Formula, Space group, System, Theory, Remark, Result, experimental value
trigonal BInNP, No. 156, pressurized to 4 GPa, PBEsol, without LO-TO splitting, top optical phonon 951 cm-1, -
rhombohedral ordered CdSe0.5Te0.5, No. 160, -, SevenNet-l3i5 (machine-learned potential), -, elastic Debye temperature 158.9 K, -
Sn2GeSi2, Imm2, "+2.4% uniaxial strain along [100], other dimensions held", GFN1-xTB (tight binding), -, "energy relative to the unstrained cell 4.812 meV/atom; uniaxial stress, positive in tension 2.357 GPa", -
trigonal C2Cs2Pt, No. 164, -, LDA, -, hole mass (harmonic mean over directions) 0.351 m_e, -
CuO, Fm-3m, at 12 GPa, PBE, -, density of states at the Fermi level 0.709 states/eV per atom; mean Fermi velocity 4.753 10⁵ m/s, -
AlBN2, R3m, -, LDA, -, volume 8.0 Å³/atom, -
rutile NiF2, P42/mnm, -, PBE, -, mean electron mass 2.14 m_e, -
rock salt lead telluride, No. 225, -, GW (G0W0 from PBE), -, computed smallest direct gap 1.054 eV, "smallest direct gap = 0.32 eV (rocksalt, 300 K)"
La3YO6, P3m1, -1% uniaxial strain along [1-100], PBE, -, mean transverse strain 0.487 %, -
monoclinic ordered Cd0.75Hg0.25S0.5Se0.5, No. 8, -, PET-OMat-S (machine-learned potential), -, volume 28.2 Å³/atom, -
ScInN2, R-3m, -, rev-vdW-DF2, -, mean electron mass 0.71 m_e, -
monoclinic Cd2MgMnS4, No. 6, -, PBE, -, net moment 0.62 μB/atom, -
Sr2TiRuO6, I4/m, "+2.4% biaxial strain in the (001) plane, other dimensions held", PBE, -, mean distance to the nearest neighbour 2.139 Å; shortest distance from O to its first shell of neighbours 1.960 Å; longest distance from O to its first shell of neighbours 2.024 Å, -
orthorhombic Ag2CdGeS4, No. 31, -, PBE+D3(BJ)+U, -, computed band gap 0.68 eV, Ag2CdGeS4 (Pna21): band gap = 2.32 eV (UV/vis/NIR diffuse reflectance)
VWS4, P-6m2, -, MACE-MPA-0 (machine-learned potential), doubtful: it includes the strain energy of another functional's geometry, energy of formation -0.80 eV/atom, -
orthorhombic MgPbSSe, No. 25, -, PBE, -, mean electron mass 0.13 m_e, -